Relaxed structures from a DFT study of interstitial Fe in MgAl2O4 (Fd-3m)

They can include metastable forms and reference structures, such as a clean host or a free molecule. Learned potentials proposed many of the starting structures, and made any amorphous part.

A periodic cell (Al24FeMg12O48, charge +4, atomic moments summing to 1.9 μB), relaxed in r2SCAN with forces of up to 0.16 eV/Å left:
85
Lattice="-8.0847 -4.0424 4.0424 -4.0424 4.0424 8.0847 -4.0424 8.0847 -4.0424" pbc="T T T"
Al -2.044 3.998 -1.982
Al -3.955 6.11 -2.043
O -5.951 6.059 -1.943
O -5.95 8.022 -0.16
O -9.914 3.895 -0.123
O -4.142 6.209 -0.144
Al -1.96 2.02 -0.01
O -6.094 4.035 0.038
Al -8.082 4.1 -0.002
Al -6.027 6.171 -0.009
O -4.106 1.943 0.067
O -7.907 5.957 0.075
Mg -11.065 5.026 1.005
Mg -7.063 9.121 1.015
Mg -7.304 0.843 1.203
O -5.962 2.151 1.834
O -3.962 0.115 1.875
O -10.128 1.931 1.879
O -2.184 1.911 1.864
O -7.931 4.174 1.874
O -6.126 5.951 1.854
Al -2.032 0.007 1.988
Al -8.05 6.094 1.996
Al -4.022 2.012 2.084
O -12.248 3.938 2.094
Al -6.049 4.088 2.054
O -9.968 6.209 2.097
O -8.191 8.005 2.13
O -8.27 -0.235 2.24
O -4.172 3.907 2.162
Mg -5.063 -1.006 3.036
Mg -9.054 3.066 3.03
Mg -5.012 7.072 2.998
O -4.234 2.089 3.929
O -6.003 3.869 3.92
Al -10.057 6.061 3.94
O -8.164 6.195 3.896
O -8.181 -1.968 3.975
O -10.019 -0.146 3.974
Al -12.107 4.068 4.006
Al -7.993 8.1 3.999
Al -8.108 -0.043 4.102
O -7.98 1.894 4.147
Al -4.075 4.008 4.059
O -10.182 4.204 4.14
O -11.948 5.982 4.141
O -9.973 7.979 4.063
O -6.086 8.222 4.138
O -7.951 10.021 4.131
O -6.189 0.131 4.154
Al -6.096 2.011 4.198
Mg -11.285 9.237 4.874
Mg -11.176 0.979 5.029
Mg -7.108 5.057 5.063
O -11.99 4.192 5.922
O -7.9 8.247 5.905
O -7.982 0.12 5.998
O -6.221 1.908 6.045
Al -8.154 2.023 6.039
Al -10.115 4.016 6.002
O -3.921 4.109 5.954
Al -12.132 6.062 5.998
Al -6.062 0.013 6.071
O -10.146 6.023 6.069
Al -14.138 8.07 6.059
O -10.087 2.153 6.194
O -8.242 3.922 6.157
O -5.979 6.12 6.205
O -13.964 6.169 6.207
O -12.108 7.984 6.152
Mg -9.72 7.957 6.188
Mg -9.1 -1.06 7.038
Mg -5.061 3.053 7.095
O -8.372 2.213 7.937
O -10.027 4.25 7.942
O -11.903 6.205 7.947
Fe -9.904 6.174 7.973
Al -10.182 1.872 8.062
Al -8.091 4.025 8.053
Al -14.199 6.062 8.081
O -10.223 0.027 8.199
O -12.031 1.892 8.21
O -6.238 4.165 8.177
O -10.212 1.891 9.975
Al -12.15 1.953 10.142

A periodic cell (Al52FeMg26O104, charge +4, atomic moments summing to 1.9 μB), relaxed in r2SCAN:
183
Lattice="12.1271 4.0424 0 4.0424 0 12.1271 0 -12.1271 4.0424" pbc="T T T"
Mg 9.096 0.995 1.011
O 1.941 -2.14 1.924
O 10.034 -2.113 1.911
O 4.153 0.07 1.903
O 12.267 0.104 1.932
Al 2.022 -4.026 2.022
Al 8.171 -1.988 2.005
Al 6.052 -0.017 2.017
Al 12.126 2.021 2.03
O 6.171 -2.065 2.137
O 7.941 -0.125 2.114
O 10.203 2.137 2.116
O 4.061 -4.16 2.152
Mg 6.456 -4.181 2.167
Mg 11.113 -0.99 3.04
Mg 3.023 -1.006 3.068
O 6.187 -7.897 3.928
O 4.279 -5.946 3.937
O 12.049 -5.947 3.935
O 10.222 -4.164 3.938
O 7.969 -1.9 3.921
O 6.16 -0.104 3.904
O 12.01 2.125 3.928
Al 8.137 -8.144 4.042
Fe 6.291 -5.968 3.951
Al 10.199 -6.041 4.012
O 2.192 -4.202 3.952
Al 12.13 -4.047 4.043
Al 8.098 0.021 4.043
Al 10.102 2.024 4.041
O 9.976 -7.931 4.128
Al 1.905 -6.074 4.073
O 8.046 -6.141 4.119
O 6.035 -4.075 4.104
Al 4.03 -4.012 4.074
O 4.212 -2.163 4.142
Al 6.095 -1.935 4.064
O 9.987 0.117 4.145
O 8.192 1.917 4.146
O 4.164 -10.203 4.168
O 1.955 -7.95 4.169
O 12.211 -2.132 4.163
O 1.894 0.095 4.171
Mg 9.083 -3.045 5.036
Mg 1.003 -11.13 5.062
Mg 5.064 1.009 5.09
Mg 13.125 1.003 5.056
Mg 4.857 -7.266 5.26
O 5.941 -10.213 5.936
O 8.182 -7.951 5.927
O 1.943 -6.181 5.949
O 9.974 -6.154 5.904
O 6.19 -5.945 5.883
O 4.194 -3.952 5.942
O 5.987 -2.158 5.922
O 8.183 0.117 5.943
O 12.236 -3.931 5.951
O 9.993 1.914 5.951
Al 4.004 -10.17 6.115
Al 1.973 -8.123 6.115
Al 10.117 -8.094 6.065
Al 8.138 -6.062 6.118
Al 6.083 -4.008 6.107
Al 4.034 -2.017 6.083
Al 12.099 -2.023 6.088
Al 10.097 -0.002 6.062
Al 14.133 4.035 6.075
O 2.103 -10.036 6.202
O 12.002 -8.197 6.169
O 7.968 -4.174 6.185
O 2.135 -1.931 6.165
O 10.198 -1.92 6.17
O 3.935 -0.132 6.169
O 12.014 -0.123 6.173
O 3.841 -8.306 6.288
Mg 7.079 -9.103 7.078
Mg 11.119 -5.052 7.071
Mg 3.023 -5.036 7.104
Mg 7.08 -0.993 7.075
O 3.918 -10.043 8.02
O 2.097 -8.216 8.022
O 10.201 -8.185 7.957
O 7.92 -5.985 7.956
O 6.15 -4.221 7.954
O 3.936 -1.925 7.966
O 12.005 -1.92 7.983
O 10.207 -0.116 7.977
Al 2.001 -10.129 8.113
Al 12.118 -8.089 8.093
Al 8.087 -4.041 8.095
Al 10.091 -2.021 8.072
Al 4.037 0.003 8.083
Al 12.118 -0.003 8.089
Al 14.143 2.022 8.092
Al 4.008 -8.128 8.154
O 5.951 -7.962 8.183
O 4.176 -6.187 8.18
O 12.215 -6.176 8.202
Al 6.052 -6.084 8.228
O 9.978 -3.947 8.188
O 8.168 -2.149 8.184
O 5.95 0.115 8.179
O 14.028 0.117 8.21
O 12.218 1.911 8.212
Mg 9.098 -7.079 9.091
Mg 5.038 -3.044 9.091
Mg 13.127 -3.023 9.118
Mg 9.099 1.012 9.092
O 4.166 -7.974 10.015
O 12.213 -7.97 10.002
O 5.959 -6.183 10.048
O 14.022 -6.179 10.013
O 8.183 -3.941 10.003
O 9.966 -2.144 10.002
O 4.145 0.121 9.987
O 12.223 0.119 10.013
O 14.028 1.916 10.02
Al 8.096 -10.1 10.108
Al 6.071 -8.098 10.14
Al 4.033 -6.065 10.135
Al 12.132 -6.064 10.096
Al 10.095 -4.022 10.085
Al 8.043 -1.998 10.063
Al 6.044 0.009 10.083
Al 14.152 0.003 10.116
Al 12.137 2.006 10.101
O 6.189 -9.981 10.224
O 7.989 -8.172 10.233
O 10.194 -5.917 10.214
O 3.943 -4.16 10.223
O 11.981 -4.134 10.239
O 6.14 -1.903 10.186
O 14.271 -1.909 10.22
O 7.957 -0.087 10.193
O 10.187 2.154 10.287
Mg 3.042 -9.111 11.114
Mg 11.119 -9.106 11.111
Mg 7.086 -5.059 11.143
Mg 11.128 -1.043 11.094
Mg 15.176 3.036 11.109
O 7.887 -1.85 11.937
O 8 -9.978 12.024
O 6.199 -8.178 12.045
O 14.248 -8.204 12.02
Al 10.136 -6.069 12.044
O 3.951 -5.945 12.034
O 12.007 -5.937 12.017
O 6.144 -0.091 12
O 14.27 -0.103 12.024
Al 6.074 -10.107 12.132
Al 8.091 -8.095 12.13
Al 4.047 -4.045 12.134
Al 12.213 -4.022 12.098
Al 6.019 -2.001 12.101
Al 14.177 -2.009 12.129
Al 8.028 0.014 12.097
Al 10.09 1.868 12.14
O 11.952 2.143 12.057
O 4.163 -10.212 12.232
O 10.212 -4.146 12.181
O 14.081 -3.922 12.226
O 12.265 -2.116 12.228
O 9.974 0.036 12.243
O 10.031 -7.934 12.269
O 8.257 -6.154 12.283
O 5.984 -3.935 12.264
O 4.151 -2.136 12.251
Mg 8.912 -2.888 13.007
Mg 13.135 -7.062 13.148
Mg 5.06 -7.068 13.154
O 5.959 -10.209 14.027
O 12.311 -3.896 14.01
Al 4.063 -10.099 14.13
Al 10.127 -8.122 14.118
O 8.24 -7.952 14.065
Al 8.074 -6.084 14.132
Al 14.171 -4.04 14.148
O 10.076 -6.115 14.191
O 3.95 -8.185 14.274
O 12.01 -8.209 14.283
O 6.237 -5.959 14.325
O 14.271 -5.951 14.265
Mg 7.068 -9.107 15.146

A periodic cell (Al24FeMg12O48, atomic moments summing to 1.9 μB), relaxed in r2SCAN with forces of up to 0.17 eV/Å left:
85
Lattice="-8.0847 -4.0424 4.0424 -4.0424 4.0424 8.0847 -4.0424 8.0847 -4.0424" pbc="T T T"
Al -4.022 6.063 -2.056
O -5.921 6.165 -1.952
O -5.875 7.941 -0.177
O -9.954 3.964 -0.084
O -4.106 6.164 -0.145
Al -2.053 1.97 -0.047
Al -8.045 4.058 0.01
Al -6.022 6.068 -0.041
O -3.945 1.885 0.095
O -6.125 4.18 0.082
O -7.929 5.947 0.117
Mg -7.071 1.002 1.024
Mg -11.108 5.105 0.974
Mg -6.706 9.028 1.112
O -2.094 1.855 1.819
O -3.912 0.073 1.866
O -10.206 1.906 1.892
O -7.926 4.171 1.933
O -6.105 5.971 1.882
Al -1.987 -0.022 1.955
Al -5.99 4.105 1.959
Al -8.038 6.084 2.023
O -8.204 -0.126 2.134
Al -4.003 1.984 2.051
O -5.976 2.227 2.06
O -12.186 3.928 2.091
O -4.114 3.921 2.138
O -9.977 6.145 2.188
O -7.998 7.96 2.161
Mg -5.028 -1.072 3.002
Mg -9.159 3.082 2.974
Mg -5.016 7.061 3.055
O -8.278 -1.986 3.895
O -10.043 -0.144 3.901
O -3.613 2.186 3.908
Al -6.398 2.277 3.893
O -5.926 3.996 3.92
O -8.176 6.18 3.939
O -9.99 7.969 3.923
Al -8.176 -0.09 4.045
Al -12.088 4.035 4.005
Al -8.044 8.094 4.02
O -8.117 1.884 4.128
Al -3.95 4.019 4.051
Al -10.078 6.052 4.067
O -7.948 9.996 4.122
O -6.373 -0.3 4.242
O -10.211 4.157 4.166
O -12.012 5.961 4.158
O -6.123 8.212 4.151
Fe -4.9 0.864 4.466
Mg -11.106 0.998 5.037
Mg -11.112 9.112 5.027
Mg -7.094 5.064 5.064
O -3.917 4.122 5.947
O -12.036 4.175 5.948
O -7.964 8.194 5.919
O -8.137 0.072 5.983
O -6.335 1.853 5.994
O -10.196 5.956 5.958
Al -6.06 8.075 6.043
Al -6.291 -0.097 6.146
Al -8.183 1.987 6.093
O -8.224 3.913 6.147
Al -10.126 4.041 6.073
Al -12.076 6.102 6.084
O -5.97 6.167 6.137
Al -14.116 8.114 6.082
O -10.05 2.142 6.186
O -13.949 6.239 6.233
O -12.188 8.01 6.191
Mg -5.066 2.96 7.002
Mg -9.221 -1.088 7.119
Mg -9.066 7.081 7.065
O -8.23 2.136 7.984
O -10.012 3.937 7.974
O -12.189 6.202 7.999
Al -10.117 2.037 8.11
Al -8.09 4.027 8.064
O -6.188 4.097 8.125
Al -14.11 6.088 8.1
O -10.146 0.177 8.227
O -12.008 1.895 8.207
O -10.236 1.912 10.01
Al -12.143 1.992 10.103

A periodic cell (Al24FeMg12O48, charge +1, atomic moments summing to 3 μB), relaxed in r2SCAN with forces of up to 0.10 eV/Å left:
85
Lattice="-8.0847 -4.0424 4.0424 -4.0424 4.0424 8.0847 -4.0424 8.0847 -4.0424" pbc="T T T"
Al -4.062 6.072 -2.071
O -5.968 6.18 -1.961
O -4.153 6.181 -0.171
O -5.945 7.967 -0.163
Al -2.021 2.013 -0.086
O -9.986 3.953 -0.101
Al -6.069 6.072 -0.072
O -3.943 1.938 0.032
Al -8.083 4.06 -0.008
O -6.171 4.19 0.108
O -7.983 5.961 0.117
Mg -7.051 1.039 1.009
Mg -11.153 5.072 0.957
Mg -6.273 8.403 1.696
O -3.931 0.151 1.847
O -2.078 1.91 1.759
O -10.225 1.897 1.857
Al -3.985 2.085 1.913
O -7.945 4.17 1.928
O -6.189 6.099 1.899
Al -2.03 0.023 1.958
Al -6.032 4.089 1.994
Al -8.136 6.036 2.016
O -8.2 -0.087 2.094
O -5.922 2.16 2.145
O -12.237 3.933 2.076
O -4.179 4.06 2.052
O -10.042 6.154 2.128
O -8.238 7.94 2.157
Mg -5.019 -0.951 3.031
Mg -9.159 3.061 2.978
Mg -4.932 6.951 3.145
O -3.668 2.36 3.672
O -8.205 -1.893 3.882
O -10.022 -0.107 3.865
O -5.919 3.94 3.924
O -8.232 6.169 3.922
O -10.049 7.963 3.932
Al -8.153 -0.013 4.024
Al -6.293 2.1 3.976
Al -12.131 4.047 3.965
Al -3.949 4.096 4.01
Al -10.142 6.051 4.043
O -6.187 8.199 4
O -8.085 1.919 4.129
O -12.033 5.953 4.141
Al -8.141 8.083 4.054
O -7.989 9.986 4.121
O -6.237 0.099 4.176
O -10.258 4.145 4.152
Fe -4.299 1.177 4.813
Mg -11.095 1.048 4.982
Mg -7.089 5.056 5.035
Mg -11.158 9.124 5.024
O -12.16 4.16 5.936
O -3.899 4.166 5.941
O -10.247 5.94 5.949
O -7.973 8.188 5.905
O -8.087 0.097 5.95
O -6.25 1.877 5.951
Al -6.063 8.088 6.018
Al -6.244 -0.061 6.111
Al -8.162 2.021 6.066
O -8.222 3.935 6.128
Al -10.129 4.047 6.055
Al -12.118 6.119 6.061
O -5.936 6.193 6.093
O -10.045 2.164 6.172
O -14.01 6.206 6.186
O -12.213 8 6.184
Mg -5.044 3.02 7.009
Mg -9.121 7.104 7.038
Mg -9.228 -1.075 7.109
O -8.196 2.176 7.947
O -10.012 3.96 7.95
Al -8.081 4.07 8.036
O -12.22 6.198 7.983
Al -10.06 2.059 8.119
O -6.18 4.151 8.106
Al -14.148 6.111 8.072
O -10.118 0.211 8.218
O -11.938 1.901 8.246
O -10.181 1.954 10.031
Al -10.087 0.026 10.099
Al -12.085 2.028 10.111

A periodic cell (Al52FeMg26O104, charge +3, atomic moments summing to 4.8 μB), relaxed in r2SCAN:
183
Lattice="12.1271 4.0424 0 4.0424 0 12.1271 0 -12.1271 4.0424" pbc="T T T"
Al 6.06 2.016 0.017
Mg 9.112 1.003 1.021
O 1.911 -2.142 1.931
O 9.996 -2.147 1.91
O 4.157 0.106 1.916
O 12.249 0.11 1.934
Al 2.058 -4.081 1.972
Al 8.092 -2.025 2.019
Al 6.069 0 2.021
Al 12.146 2.007 1.991
O 3.965 -4.172 2.098
O 6.182 -1.907 2.133
O 7.992 -0.104 2.144
O 10.235 2.141 2.158
Mg 7.084 -5.055 3.04
Mg 3.042 -1.001 3.023
Mg 11.115 -1.035 3.022
O 2.215 -4.248 3.848
O 6.187 -8.21 3.945
O 3.957 -5.987 3.919
O 12.018 -5.977 3.922
O 10.228 -4.166 3.925
O 7.993 -1.901 3.935
O 6.189 -0.107 3.943
Al 2.054 -6.122 4.009
Al 10.112 -6.073 4.032
Al 4.086 -4.073 4.004
Al 12.134 -4.07 4.022
Al 6.075 -2.019 4.027
Al 8.088 -0.01 4.035
Al 10.094 1.997 4
O 12.022 2.131 4.027
Al 8.085 -8.09 4.056
O 8.205 -6.182 4.147
O 5.958 -3.92 4.135
O 4.153 -10.222 4.163
O 1.913 -8.001 4.152
O 10 -7.982 4.169
O 4.13 -2.137 4.154
O 12.252 -2.126 4.16
O 1.897 0.09 4.188
O 10.024 0.121 4.182
O 8.225 1.918 4.184
Mg 13.281 0.876 4.826
Mg 1.015 -11.127 5.043
Mg 5.05 -7.105 5.048
Mg 9.119 -3.032 5.03
Mg 5.054 1.003 5.051
O 1.91 -6.172 5.944
O 12.247 -3.964 5.945
O 4.126 -3.919 5.929
O 5.967 -2.119 5.934
O 5.953 -10.224 5.968
O 8.202 -7.965 5.986
O 9.99 -6.181 5.975
Al 8.055 -6.03 6.012
Al 6.059 -4.034 6.036
Al 12.156 -2.103 6.046
Al 4.108 -2.039 6.041
O 8.232 0.131 5.97
O 10.096 1.976 5.988
Al 4.044 -10.12 6.068
Al 2.032 -8.108 6.063
Al 10.098 -8.074 6.053
O 6.139 -5.932 6.132
O 7.965 -4.116 6.131
Al 10.095 -0.048 6.073
Al 8.033 2.002 6.072
O 2.123 -10.02 6.19
O 3.928 -8.21 6.187
O 12.012 -8.206 6.198
O 1.929 -1.927 6.185
O 10.273 -1.902 6.152
O 3.916 -0.155 6.153
O 12.042 0.094 6.184
Fe 11.993 2.157 6.465
Mg 7.07 -9.11 7.075
Mg 3.035 -5.055 7.069
Mg 11.131 -5.065 7.073
Mg 7.082 -1.01 7.066
O 7.885 -5.857 7.879
O 6.139 -4.113 7.938
O 3.928 -1.933 7.932
O 12.046 -1.914 7.935
O 3.924 -10.007 7.993
O 2.12 -8.211 7.983
Al 12.152 -8.07 8.042
Al 6.014 -6.029 8.044
Al 8.052 -3.992 8.041
O 10.251 -0.119 7.967
Al 2.03 -10.107 8.085
O 10.215 -8.193 8.088
Al 4.043 -8.091 8.087
Al 10.113 -2.035 8.083
Al 4.056 0 8.082
O 5.975 -7.96 8.192
O 4.139 -6.177 8.193
O 12.229 -6.202 8.231
O 9.993 -3.948 8.18
O 8.215 -2.115 8.174
Al 12.151 -0.076 8.171
O 5.953 0.109 8.166
O 14.041 0.111 8.213
Al 14.225 2.003 8.172
O 12.249 1.896 8.25
Mg 8.934 -6.925 8.882
Mg 5.053 -3.029 9.101
Mg 13.145 -3.035 9.101
Mg 9.12 1.027 9.083
O 12.171 -8.07 10.033
O 4.153 -7.974 9.992
O 5.976 -6.169 9.974
O 14.012 -6.202 10.019
O 8.195 -3.944 9.965
O 10.008 -2.132 9.979
O 4.158 0.092 9.974
O 12.247 0.102 10.022
O 14.047 1.904 10.023
Al 2.066 -12.106 10.12
Al 6.053 -8.063 10.089
Al 4.045 -6.064 10.107
Al 12.141 -6.009 10.119
Al 10.084 -4.034 10.09
Al 8.09 -2.012 10.099
Al 6.076 -0.001 10.096
Al 14.164 -0.015 10.14
O 6.183 -9.972 10.191
O 8.121 -8.185 10.196
O 10.199 -6.099 10.192
O 3.937 -4.154 10.218
O 11.985 -4.16 10.193
O 6.184 -1.909 10.201
O 14.258 -1.914 10.22
O 7.987 -0.104 10.201
Al 12.127 2.023 10.181
O 10.235 2.116 10.233
Mg 10.206 -8.184 10.425
Mg 3.032 -9.09 11.115
Mg 7.08 -5.049 11.118
Mg 11.105 -1.016 11.134
Mg 15.172 3.044 11.129
O 7.978 -9.992 11.998
O 6.194 -8.189 11.98
O 14.264 -8.224 12.011
O 3.938 -5.958 12.014
O 12.003 -5.955 12
O 10.2 -4.171 11.982
O 7.983 -1.914 12.006
O 6.177 -0.116 12.011
O 14.27 -0.118 12.033
Al 6.059 -10.107 12.121
Al 4.049 -4.052 12.128
Al 12.123 -4.035 12.13
Al 6.076 -2.019 12.117
Al 14.151 -2.033 12.132
Al 8.093 0 12.124
O 12.029 2.125 12.053
O 4.155 -10.226 12.209
Al 8.058 -8.081 12.197
O 8.194 -6.178 12.246
Al 10.096 -6.037 12.198
O 5.956 -3.93 12.228
O 14.028 -3.942 12.223
O 4.158 -2.134 12.24
O 12.233 -2.137 12.235
O 10.001 0.11 12.246
O 9.981 -7.962 12.276
Mg 5.052 -7.094 13.12
Mg 13.117 -7.095 13.124
Mg 9.11 -3.025 13.127
O 5.952 -10.22 14.017
O 12.23 -3.939 14.031
Al 4.037 -10.12 14.135
O 8.198 -7.994 14.058
O 10.008 -6.181 14.059
Al 14.145 -4.061 14.138
O 3.934 -8.21 14.245
Al 10.125 -8.106 14.159
Al 8.097 -6.083 14.156
O 6.189 -5.993 14.226
O 14.255 -5.973 14.243
O 12.033 -8.213 14.275
Mg 7.074 -9.124 15.162

A periodic cell (Al24FeMg12O48, charge +5, atomic moments summing to 2.9 μB), relaxed in r2SCAN with forces of up to 0.20 eV/Å left:
85
Lattice="-8.0847 -4.0424 4.0424 -4.0424 4.0424 8.0847 -4.0424 8.0847 -4.0424" pbc="T T T"
Al -2.077 4.004 -1.985
Al -4.07 6.016 -2.026
Al -6.054 8.069 -2.009
O -5.943 6.136 -1.883
O -9.983 3.906 -0.076
O -5.945 7.946 -0.116
Al -1.969 2.005 0.007
Al -8.128 4.186 0.031
Al -6.145 6.047 -0.013
O -3.919 1.931 0.13
O -6.249 4.091 0.132
O -8.026 6 0.127
O -4.159 6.14 0.053
Mg -11.115 5.055 1.03
Mg -7.051 9.018 1.072
Mg -6.871 1.263 1.196
O -8.209 -0.093 1.793
O -3.936 0.117 1.891
O -10.24 1.852 1.904
O -2.102 1.931 1.904
O -8.028 4.101 1.913
O -6.263 5.917 1.901
Al -3.976 2.022 2.06
O -12.222 3.866 2.112
Al -6.135 4.051 2.076
Al -8.126 6.076 2.068
Mg -4.428 6.158 2.147
Al -10.132 8.082 2.078
O -4.119 4.113 2.184
O -10.043 6.168 2.176
O -8.24 7.97 2.19
O -5.818 2.236 2.251
Mg -5.079 -0.97 3.042
Mg -9.157 3.023 3.059
O -8.127 -1.853 3.918
O -9.851 -0.138 3.855
Al -12.162 4.029 3.937
O -4.09 2.102 3.969
O -5.925 3.948 3.993
O -8.255 6.152 3.978
O -10.088 7.953 3.985
Al -6.04 2.04 4.126
Al -4.046 3.917 4.094
Al -10.16 6.048 4.064
Al -8.234 8.034 4.058
O -6.042 8.122 4.12
O -7.978 9.91 4.15
Al -8.041 0.006 4.219
O -6.202 0.139 4.171
O -7.997 1.91 4.174
O -10.309 4.116 4.214
O -12.085 5.88 4.202
Mg -10.906 0.872 4.958
Mg -7.072 5.073 5.068
Mg -11.167 9.116 5.088
O -3.941 4.181 5.946
O -7.964 8.147 5.94
O -8.019 0.144 6.045
O -6.199 1.915 6
O -10.308 5.914 5.999
Al -12.181 6.111 6.032
Al -8.083 2.049 6.099
Al -10.076 4.067 6.054
O -10.104 2.162 6.211
O -12.144 4.067 6.171
O -14.06 6.186 6.207
O -5.921 6.171 6.186
O -12.26 7.956 6.244
O -8.243 3.968 6.25
Mg -9.123 -1.02 7.142
Mg -5.027 3.003 7.076
Mg -9.132 7.06 7.071
O -8.245 2.218 8.013
Fe -12.372 3.935 7.991
O -10.351 3.951 7.984
O -12.295 5.853 7.987
Al -10.067 2.012 8.125
O -12.105 2.118 8.143
Al -7.925 4.073 8.102
Al -14.24 6.116 8.093
O -10.262 0.163 8.212
O -6.095 4.16 8.209
O -10.258 1.941 9.987
Al -10.124 0.011 10.127
Al -12.133 1.977 10.172

A periodic cell (Al24FeMg12O48, charge +4, net moment 2 μB), relaxed in HSE06 with forces of up to 0.18 eV/Å left:
85
Lattice="-8.0847 -4.0424 4.0424 -4.0424 4.0424 8.0847 -4.0424 8.0847 -4.0424" pbc="T T T"
Al -2.043 4.049 -1.986
Al -4.048 6.098 -2.017
O -6.045 6.22 -1.894
O -9.966 3.97 -0.07
O -4.196 6.257 -0.106
O -6.231 8.033 -0.092
Al -2.07 2.017 -0.006
Al -8.083 3.975 0.041
Al -6.04 6.065 0.01
O -3.999 1.861 0.132
O -6.201 4.223 0.13
O -7.993 6.207 0.107
Mg -11.117 5.103 0.997
Mg -7.056 0.976 1.052
Mg -6.291 8.56 1.787
O -10.225 1.907 1.91
O -2.187 1.911 1.89
O -7.967 4.211 1.901
O -6.18 6.062 1.912
O -8.17 8.016 1.9
Al -2.01 0.055 1.985
Al -4.082 2.07 1.991
Al -6.061 4.059 2.045
Al -8.105 6.053 2.049
O -8.241 -0.116 2.139
O -3.987 0.106 2.141
O -5.98 2.169 2.132
O -9.976 6.185 2.135
O -4.165 3.933 2.177
O -12.283 3.979 2.17
Mg -4.471 -1.799 2.267
Mg -9.074 3.021 3.016
Mg -4.954 6.964 3.151
O -8.246 -1.901 3.944
O -10.076 -0.111 3.943
O -4.185 1.943 3.917
O -8.153 6.227 3.91
O -9.896 7.962 3.858
Al -8.219 -0.027 4.029
Fe -4.131 0.08 4.037
Al -6.119 2.065 4.037
O -5.937 3.919 3.954
Al -12.02 4.09 4.02
Al -10.072 6.057 4.031
O -6.201 8.243 3.986
O -5.919 0.117 4.148
O -7.97 1.84 4.121
Al -4.031 4.03 4.095
Al -8.071 8.108 4.135
O -10.185 4.148 4.172
O -11.986 5.986 4.16
O -7.993 10.011 4.178
Mg -10.953 9.017 4.935
Mg -11.159 1.031 5.066
Mg -7.077 5.053 5.056
O -7.969 0.075 5.914
O -12.171 4.18 5.919
O -10.217 5.96 5.948
O -6.229 1.887 5.961
Al -8.11 1.992 6.034
O -3.97 4.118 5.976
O -7.99 8.217 5.977
Al -6.103 -0.008 6.065
O -8.204 3.889 6.145
Al -10.107 4.038 6.07
Al -12.082 6.145 6.075
O -10 2.116 6.188
O -5.993 6.193 6.173
O -13.957 6.277 6.22
O -12.2 8.166 6.215
Mg -9.139 -1.044 7.073
Mg -5.088 3.009 7.068
Mg -9.122 7.083 7.109
O -10.021 3.913 7.953
Al -8.124 4.05 7.98
O -12.19 6.187 7.985
Al -10.155 1.981 8.082
O -8.223 2.142 8.134
Al -14.135 6.14 8.128
O -10.235 0.074 8.203
O -12.011 1.851 8.247
O -6.257 4.131 8.214
O -10.291 1.874 9.994
Al -10.177 -0.008 10.115
Al -12.148 2.005 10.143

A periodic cell (Al24FeMg12O48, charge +3, net moment 5 μB), relaxed in HSE06 with forces of up to 0.21 eV/Å left:
85
Lattice="-8.0847 -4.0424 4.0424 -4.0424 4.0424 8.0847 -4.0424 8.0847 -4.0424" pbc="T T T"
Al -4.038 6.081 -2.038
O -6.039 6.196 -1.915
O -9.965 3.962 -0.084
O -4.171 6.212 -0.132
O -6.067 8.011 -0.103
Al -2.049 2.031 -0.007
Al -8.072 4.033 0.036
Al -6.028 6.061 0
O -3.983 1.89 0.126
O -6.171 4.209 0.132
O -7.975 6.093 0.099
Mg -7.061 1.001 1.047
Mg -11.111 5.093 0.985
Mg -6.275 8.524 1.774
O -10.215 1.902 1.896
O -2.185 1.911 1.897
O -7.967 4.201 1.914
O -6.171 6.066 1.912
Al -10.11 0.003 2.048
Al -1.998 0.043 1.983
O -3.973 0.093 2.041
Al -4.079 2.093 1.982
Al -6.063 4.069 2.042
Al -8.104 6.049 2.046
O -8.168 8.002 1.99
O -8.228 -0.111 2.127
O -5.979 2.175 2.141
O -12.261 3.957 2.136
O -9.984 6.178 2.131
O -4.169 3.957 2.16
Mg -4.448 -1.814 2.261
Mg -9.103 3.038 3.02
Mg -4.941 6.948 3.162
O -8.236 -1.902 3.949
O -10.032 -0.105 3.936
O -4.197 2.053 3.932
O -5.965 3.944 3.949
O -8.171 6.194 3.916
O -9.91 7.937 3.859
Al -8.124 -0.015 4.031
Fe -4.205 0.148 4.034
Al -12.096 4.074 4.017
Al -10.087 6.039 4.032
O -6.177 8.232 3.99
Al -6.16 2.09 4.05
Al -4.043 3.998 4.093
Al -8.064 8.092 4.069
O -6.118 0.132 4.164
O -8.01 1.893 4.151
O -10.226 4.142 4.178
O -11.996 5.981 4.164
O -7.982 10 4.159
Mg -10.958 9.005 4.917
Mg -11.131 1.024 5.052
Mg -7.094 5.053 5.078
O -12.161 4.173 5.943
O -7.974 8.205 5.941
O -8.006 0.1 5.961
O -6.241 1.905 5.98
O -3.967 4.123 5.982
O -10.218 5.959 5.953
Al -6.139 -0.007 6.069
Al -8.129 2.007 6.063
Al -10.124 4.04 6.082
Al -12.08 6.146 6.077
O -10.018 2.126 6.204
O -8.219 3.903 6.185
O -5.982 6.191 6.17
O -13.96 6.261 6.211
O -12.202 8.15 6.193
Mg -9.148 -1.044 7.087
Mg -5.082 3.014 7.074
Mg -9.107 7.091 7.089
O -10.028 3.92 7.969
Al -8.12 4.058 8.047
O -12.189 6.216 7.981
Al -10.154 1.984 8.092
O -8.224 2.135 8.135
Al -14.124 6.132 8.118
O -10.238 0.079 8.209
O -6.23 4.149 8.203
O -12.004 1.834 8.262
O -10.281 1.872 10.001
Al -10.177 -0.015 10.112
Al -12.141 2.009 10.15
